Calculated properties

Na3Fe3Se6H2O22 (No. 1) (close pair) was studied in PBEsol, where its lattice constant a equals 8.327 Å, its b-axis lattice constant equals 8.857 Å, its c-axis length equals 9.165 Å and its minimum distance between the two hydrogen atoms equals 3.215 Å.
Within r2SCAN, Mg2Pd (No. 140) is found to have a lattice constant a of 6.318 Å, a c-axis length of 5.652 Å, a crystallographic density D_x of 4.564 g/cm³, an average nearest-neighbour interatomic distance of 2.720 Å and a minimum nearest-neighbour distance of 2.720 Å.
Substitutional Pb on the Sn site in Nb6IrSn (No. 200) (1 in 4) was studied in r2SCAN, where its lattice constant a equals 5.225 Å, its avg. dopant–NN distance (12 neighbors) equals 2.967 Å and its volume change per atom equals 0.376 %.
Within PBEsol, Na3MoO3F3 (No. 146) is found to have a lattice constant a of 5.626 Å, a c-axis length of 14.61 Å, a crystallographic density D_x of 3.358 g/cm³, an average nearest-neighbour interatomic distance of 2.026 Å and a mean Na–neighbor distance (6 nearest neighbors) of 2.364 Å. Experimentally, Na3MoO3F3 (R3) has a = 5.631, c = 14.546 Å (diffraction).
Within PBEsol, substitutional In on the W site in chi-WCo3 (1 in 6) is found to have a lattice constant a of 5.063 Å, a c-axis length of 4.069 Å, an avg. dopant–NN distance (12 neighbors) of 2.581 Å and a volume change per atom of 1.266 %.
Within PBEsol, UPdGa (No. 189) is found to have a lattice constant a of 6.763 Å and a c-axis length of 4.193 Å.
Within PBEsol, substitutional Na on the vanadium site in L10 VIr (1 in 16) is found to have a lattice constant a of 2.737 Å, a c-axis length of 3.622 Å, an avg. dopant–NN distance (12 neighbors) of 2.752 Å and a volume change per atom of 0.855 %.
Substitutional Cs on the Rb site in RbYS2 (No. 166) (1 in 7) was studied in r2SCAN, where its lattice constant a equals 4.070 Å, its c-axis length equals 23.18 Å, its avg. dopant–NN distance (6 neighbors) equals 3.379 Å and its volume change per atom equals 1.110 %.